First-principles data

- Li4H16As3PC4O12 (space group P1): HSE06+D3 calculated band gap 6.56 eV
- CH7P7O4 (space group Pc), at 1.5 gigapascals: HSE06+D3(BJ) calculated band gap 1.87 eV
- CsCuBr3 (space group I4/mmm), +0.8% uniaxial strain along [001]: DFT (r2SCAN) calculated band gap 0.20 eV [experiment: unstrained CsCuBr3 (orthorhombic, face-sharing octahedral dimers, C2221): band gap 1.8 eV (powder, 300 K, diffuse reflectance UV-Vis)]
- RuAu7 (space group Fm-3m): LDA (VWN) calculated band gap 0.00 eV
- FeTlAl (space group I4mm): PBEsol+DMFT calculated band gap 0.00 eV
- Nb3MoC4 (space group R-3m): HSE03 calculated band gap 0.00 eV
- ZrPtS4 (space group P2/c): HSE06+D3 calculated band gap 1.88 eV
- ZrTi2MoZn2 (space group Cmmm), +3% [001] uniaxial strain: LDA (VWN) calculated band gap 0.00 eV
- Be2Cd3Se2Te3 (space group R3m): hybrid DFT (HSE06) calculated band gap 1.43 eV
- CoIn4 (space group Im-3m): PBEsol+DMFT calculated band gap 0.00 eV
- Ti2NbAl9 (space group C2/m), (001)-plane biaxial strain: +3%, cell clamped out of plane: DFT (r2SCAN) calculated band gap 0.00 eV
- FeCo2Ni (space group I-4m2), +1.6% biaxial strain in the (001) plane, other dimensions held: HISS calculated band gap 0.00 eV
- VPt3 (space group P63/mmc), ↑↓↑↓ spin stacking of (0001) planes: DFT (r2SCAN) calculated band gap 0.00 eV
- Ba3Tb2O5Cl2 (space group I4/mmm), (110) in-plane biaxial strain of -1.2%: hybrid DFT (HSE06) (remark: doubtful: the k-points may have missed a band edge, or a crossing of bands) calculated band gap 3.52 eV
- mu-Ta7Ni6: AM05 calculated band gap 0.00 eV
- Ti5Mo3C2N2 (space group C2), shear strain of +6.75% between the [100] and [010] directions: optPBE-vdW calculated band gap 0.00 eV